[r²SCAN+rVV10] FeGeSc [P4/nmm, #129], neutral Sc on the Ge site (Sc_Ge), supercell of 24 atoms: N(E) within ~0.4 eV of EF = 0.606 states/eV per atom, near-EF spin polarization = -27.06 %, cell spin magnetic moment = 17.46 μ_B, largest single-site spin moment (m_max) = 2.793 μ_B
[r²SCAN] Rh5Zn(101) surface [P4/mmm, #123], 13.1 Å thick film: work function φ = 4.61 eV
[HSE] S3Se2TeZn6 [Cm, #8], neutral Zn vacancy (V_Zn) (next to 1 S, 1 Se and 2 Te), supercell of 36 atoms: theoretical widest band gap in the vicinity of the Fermi level = 1.393 eV, theoretical HOMO-LUMO energy gap ΔEHL = 1.393 eV
[GGA-PBEsol] rosiaite-type manganese antimonate, Bi replacing Sb (Bi_Sb), 8.33% Bi doping (remark: doubtful: the moment doesn't fit the electron count, so bands are partly filled on this k-mesh): theoretical HOMO-LUMO energy gap ΔEHL = 0.000 eV
[GGA-PBEsol] Ca2Cl5Rb(100) surface [Immm, #71], 6.3 Å thick film: valence band maximum below the vacuum level = 6.22 eV
[LAK] OPb4Sb2 [I4mm, #107]: theoretical electronic band gap = 0.00 eV
[PET-OMAD-S (machine-learned potential)] Hf5TaAg2 [P-4m2]: Hill shear modulus = 48.80 GPa, isotropic Young's modulus in the Voigt–Reuss–Hill (VRH) scheme = 129.1 GPa, highest Γ-point phonon frequency of the simulation cell = 195.4 cm^-1, mixing energy relative to Ta3Ag and Hf3Ag in the Pm-3n structure = 10.64 meV/atom, polycrystalline Poisson's ratio ν (Hill average) = 0.323, polycrystalline longitudinal sound velocity = 3.690 km s⁻¹
[HSE12] In3Zr5, thin film exposing the (110) face, film thickness ca. 8 Å, Miller indices {101} in the underlying tetragonal lattice, Al substitution at the outermost In positions: work function φ = 4.08 eV
[GGA-PBEsol] CGaNbTi [P-6m2, #187]: C33 = 287.5 GPa, C44 = 131.6 GPa, polycrystalline Poisson's ratio ν (Hill average) = 0.232
[GGA-PBEsol] InSTe [Cmcm, #63] (remark: without LO-TO splitting): highest phonon wavenumber at q = 0 (without LO–TO splitting) = 241 cm^-1
[HSE] HfAu4Ga [Cmmm], (100) surface, 9.8 Å film: N(E) within ~0.2 eV of EF = 0.332 states/eV per atom
[GGA-PBEsol] Al4As4GaSb [I-4m2, #119]: electron band mass = 0.11 mₑ
[r²SCAN] FePdAl2 [P4/mmm], Zn substituting for Al, 1 in 16: lattice parameter a = 2.936 Å, c = 5.897 Å, ⟨d⟩ from the doped site to its 9 NNs = 2.572 Å, change in average atomic volume = 0.049 %
[HSE] thallium metaphosphate(001) surface [P21/c, #14], 18.1 Å thick film: theoretical electronic band gap = 5.18 eV
[DFT-LDA] Al3Hf2Ir(10-10) surface [P63/mmc, #194], 9.0 Å thick film (remark: doubtful: it includes the strain energy of another functional's geometry): E_surf = 2.04 J m⁻²
[GGA-PBEsol] Ca2O7Ru2 [I41/amd, #141]: N(E) within ~0.4 eV of EF = 0.651 states/eV per atom
[DFT-LDA] Al4Pu [Imma, #74] (remark: not the ground state): magnetic moment = 1.09 μB/atom
[HSE] SrRu2O6 [P-31m], Cs substituting for Sr, 25% Cs: theoretical HOMO-LUMO energy gap ΔEHL = 0.000 eV
[rVV10] Nb2S8SnTi [Cm, #8]: N(E) within ~0.4 eV of EF = 0.399 states/eV per atom
[HSE] Ba2CuPPd6 [R-3m, #166], Zn replacing Cu (Zn_Cu), 1 out of 4: N(E) within ~0.4 eV of EF = 0.330 states/eV per atom
[HSE] Ag2GaMg2Y2 [Cm, #8]: N(E) within ~0.4 eV of EF = 0.494 states/eV per atom, mixing energy relative to Y2Ag2Ga3 and Y2Ag2Mg3 in the C2/m structure = 7.308 meV/atom
[GGA-PBEsol] Mo2TaW2(0001) surface [R-3m, #166], 13.7 Å thick film: E_surf = 3.40 J m⁻²
[GGA-PBEsol] SnSi4CGe4 [I-4m2], P substituting for C, 1 in 5: N(E) within ~0.4 eV of EF = 0.178 states/eV per atom
[r²SCAN] CsRbNiCl5 [Imm2]: bulk elastic modulus = 13 GPa
[DFT-LDA] AsCa2NZn [P4/mmm, #123]: N(E) within ~0.4 eV of EF = 0.116 states/eV per atom
[r²SCAN] molybdenum digermanide [P6222, #180]: cell volume per atom = 15.0 A^3/atom; vs measured: MoGe2 (Pnma): volume 15.65 Å³/atom (diffraction)
[WC] AgMgSrZn(11-20) surface [R3m, #160], 7.0 Å thick film: N(E) within ~0.2 eV of EF = 0.447 states/eV per atom
[MACE-MPA-0 (machine-learned potential)] Co3Pd [P63/mmc, #194]: C44 = 70.05 GPa, polycrystalline Poisson's ratio ν (Hill average) = 0.304, polycrystalline longitudinal sound velocity = 5.497 km s⁻¹, shear sound speed (polycrystalline) = 2.918 km s⁻¹, θD from the mean sound velocity = 421.9 K
[r²SCAN] CuZnBi [F-43m], (110) surface, 6.6 Å film: E_surf = 0.53 J m⁻²
[HSE] AsGa4In2N5 [P3, #143], neutral In vacancy (V_In) (4-fold site), 36-atom cell, chemical potentials of the pure elements (remark: doubtful: it includes the strain energy of another functional's geometry): defect formation enthalpy ΔHf = 6.33 eV
[optB88-vdW] Rb3K2CuAsP [R3m]: electron band mass = 0.20 mₑ
[HSE] TaNb2Ru5 [Pbam], Zr substituting for Ta, 1 in 4: N(E) within ~0.4 eV of EF = 0.349 states/eV per atom